Calculated properties

| Formula | Space group | System | Theory | Result | experiment |
|---|---|---|---|---|---|
| Sc2InN3 (scandium indium nitride) | Immm | at 15 GPa | B3PW91 | theoretical minimum direct band gap 3.223 eV | - |
| carbon diselenide (CSe2) | Pa-3 | - | HSE06+D3 | theoretical minimum direct band gap 3.617 eV | - |
| anhydrite (CaSO4) | Cmcm | +0.8% uniaxial strain along [100] | TASK | theoretical minimum direct band gap 9.009 eV | - |
| Al2AgAsSe2 | I-4m2 | - | PBE0 | theoretical minimum direct band gap 2.563 eV | - |
| LaBiO2Se | P21/m | +3% uniaxial strain along [001] | GGA-PBEsol | theoretical minimum direct band gap 2.321 eV | - |
| CsRbCa2As2 (cesium rubidium calcium arsenide) | P4mm | - | HSE06 hybrid DFT | theoretical minimum direct band gap 2.260 eV | - |
| Sc4InAl2N7 (scandium indium aluminum nitride) | R3m | - | HSE06 hybrid DFT | theoretical minimum direct band gap 2.860 eV | - |
| Zn5HgS4Te2 | R3 | +1.5% shear strain between [11-20] and [0001] | HSE06 hybrid DFT | theoretical minimum direct band gap 1.528 eV; strain energy E_s 0.374 meV per atom; shear component of the stress tensor 0.336 GPa | - |
| Co2SbAsS2 | P2_1 | +3% uniaxial strain along [001], other dimensions held | r2SCAN meta-GGA | theoretical minimum direct band gap 0.997 eV | - |
| Au2Al2Se3Te | C2 | - | DD-r2SCANH | theoretical minimum direct band gap 2.097 eV | - |
| LiAg3I4 (lithium silver iodide) | I-42m | +2% biaxial strain in the (001) plane | HISS+SOC | theoretical minimum direct band gap 3.168 eV | - |
| HgPb3STe3 | Amm2 | - | HSE06 hybrid DFT | theoretical minimum direct band gap 1.094 eV | - |
| ZnLi2GeS4 | I-42m | - | DD-PBE0 | theoretical minimum direct band gap 3.799 eV | ZnLi2GeS4 (β, monoclinic, Pc): band gap 3.49 eV |
| Be5Se2Te3 | I-4m2 | - | DD-PBE0+SOC | theoretical minimum direct band gap 2.574 eV | - |
| InAgSTe | I2_12_12_1 | - | GGA-PBEsol | theoretical minimum direct band gap 0.147 eV | - |
| LiYPdSi | F-43m | - | HSE06 hybrid DFT | theoretical minimum direct band gap 1.181 eV | - |
| Al2GaAs2Sb | I-4m2 | +2.25% uniaxial strain along [100] | DD-r2SCANH | theoretical minimum direct band gap 1.607 eV | - |
| HgLaAsO | P4/nmm | - | optB88-vdW+U | theoretical minimum direct band gap 0.168 eV | - |
| Si3O4 | P21/c | - | r2SCAN+rVV10 | theoretical minimum direct band gap 0.454 eV | - |
| LuTaS4 | P2/c | - | HSE06 hybrid DFT | theoretical minimum direct band gap 1.871 eV | - |
| Al2BP2As | I-4m2 | - | TASK | theoretical minimum direct band gap 1.442 eV | - |
| Pb4SnSe2Te3 | R3m | - | HSE06 hybrid DFT | theoretical minimum direct band gap 0.713 eV | - |
| InGaAlN3 | P63mc | - | BLYP | theoretical minimum direct band gap 1.139 eV | - |
| fergusonite lanthanum niobate | C2/c | -1% biaxial strain in the (010) plane | r2SCAN meta-GGA | theoretical minimum direct band gap 4.429 eV | unstrained LaNbO4 (monoclinic fergusonite, C2/c): band gap 4.35 eV (powder, UV-vis diffuse reflectance) |
| SiGe | Pmm2 | - | WC | theoretical minimum direct band gap 0.516 eV | - |
| AgCdInSe3 (silver cadmium indium selenide) | Cm | - | evGW0@r2SCAN | theoretical minimum direct band gap 0.497 eV | - |
| BiSbO3 | Pna2_1 | +3% uniaxial strain along [100] | HSE06 hybrid DFT | theoretical minimum direct band gap 3.370 eV | - |
| Cs2CaCd2Te4 (cesium calcium cadmium telluride) | C2/m | - | GW (G0W0 from r2SCAN) | theoretical minimum direct band gap 2.815 eV | - |
| SrMg2As2 (strontium magnesium arsenide) | I4/mmm | - | sX-LDA | theoretical minimum direct band gap 1.474 eV | - |
| SrAgSb (strontium silver antimonide) | P6_3mc | on the lattice of CaAgSb | HSE06 hybrid DFT | theoretical minimum direct band gap 1.247 eV | - |
| Tl3TeBr | C2/m | +1.5% biaxial strain in the (100) plane | GW (G0W0 from HSE06) | theoretical minimum direct band gap 1.338 eV | - |
| HgB2C8N8 | P-3m1 | - | PBEsol0 | theoretical minimum direct band gap 7.187 eV | - |